According to hybrid DFT (HSE06), EuGa2Se4 [No. 70] has a lattice constant a of 12.819 Å, a lattice constant b of 21.508 Å and a lattice constant c of 21.912 Å. When it is measured, a = 12.736, b = 21.336, c = 21.579 Å (diffraction, on the paper's own axes). At the optB86b-vdW level, GdPt [No. 62] shows a spin moment of Gd of 6.96 μB. According to DFT (LDA), α-NiS [P63/mmc] has a volume of 12.4 Å³ per atom. In experiments on it, the volume is 13.60 Å³/atom (diffraction). At the LAK level, baryte (barium sulfate) shows a formation energy of -2.48 eV per atom. Measurements on it find a formation enthalpy of -1473.2 kJ/mol (298 K). At the OFR2 level, aluminum antimonide (AlSb) shows a volume of 29.0 Å³ per atom. When AlSb (F-43m) is measured, the volume is 28.86 Å³/atom (diffraction). At the vdW-DF2 level, rock salt rubidium chloride (remark: without LO-TO splitting) shows a highest zone-center phonon frequency of 121 cm⁻¹. Experiment gives RbCl (Fm-3m) a highest zone-centre phonon of 118 cm⁻¹ (film, far-infrared transmission). According to rev-vdW-DF2, perovskite gadolinium scandate has a formation energy of -3.71 eV per atom. According to DFT (r2SCAN), alpha-WB [I41/amd] has a volume of 10.3 Å³ per atom. As measured, it has a volume of 10.27 Å³/atom (diffraction). At the r²SCAN+rVV10 level, thallium gallium telluride (TlGaTe2) [No. 140] shows a longitudinal speed of sound of 2.69 km/s, a transverse speed of sound of 1.54 km/s and a Debye temperature of 161 K. As measured, it has a Debye temperature of 155 K (TlSe type). According to r²SCAN+D3, TaFe2 [No. 194] has a net magnetic moment of 1.42 μB per atom. At the PBE0 level, In6S7 [P21/m] shows a computed band gap of 1.55 eV. Experiment gives it a band gap of 0.93 eV (optical band-edge spectroscopy). According to r²SCANh, RbCuZrS3 [Cmcm] has a computed band gap of 1.46 eV. Measurements on it find a band gap of 1.44 eV (diffuse reflectance). According to revPBE, B19 TiPd [Pmma] has a spin moment of Ti of 0.00 μB. According to r²SCAN0, tetrahedrite Cu12Sb4S13 has a lattice constant a of 10.350 Å. In the lab, Cu12Sb4S13 (I-43m) shows a = 10.34 Å (tetrahedrite). According to HSE06+D3, trigonal Se [P3221] has a static dielectric constant of 11.5. Measurements on Se (P3221) find a static permittivity of 8.5 (trigonal). According to LAK, C15 LaRh2 has a volume of 19.8 Å³ per atom. As measured, it has a volume of 18.63 Å³/atom (diffraction). According to LAK, B1 lanthanum antimonide has a computed band gap of 0.00 eV. Experiment gives it a band gap of 0 eV (NaCl type, a metal, no gap). At the DFT (r2SCAN) level, kagome Fe3Sn2 [R-3m] shows a lattice constant a of 5.334 Å and a lattice constant c of 20.063 Å. As measured, Fe3Sn2 (R-3m) has a = 5.344, c = 19.845 Å (rhombohedral). According to DFT (r2SCAN), ilmenite cobalt metatitanate (remark: in its own antiferromagnetic order) has a net magnetic moment of 0.00 μB per atom. According to PBE0, alpha-gallium orthoarsenate has a computed band gap of 6.20 eV. At the rVV10 level, Pr3Ga3Ge2O10S3 [P-62c] shows a lattice constant a of 10.214 Å and a lattice constant c of 7.476 Å. At the r²SCAN0 level, LiH [Fm-3m] shows a Debye temperature of 1209 K. When LiH (Fm-3m) is measured, the Debye temperature is 953 K (0 to 300 K, calorimetric, 7Li isotope, average over 0-300 K). At the r²SCAN+D4 level, cubic potassium manganese trifluoride shows a bulk modulus of 71 GPa. In the lab, it shows a bulk modulus of 64 GPa (cubic perovskite, 298 K, Murnaghan equation of state fit, X-ray diffraction under pressure). At the r²SCAN0 level, strontium hexaferrite (SrFe12O19) shows a spin moment of Fe of 4.08 μB and a spin moment of O of 0.38 μB.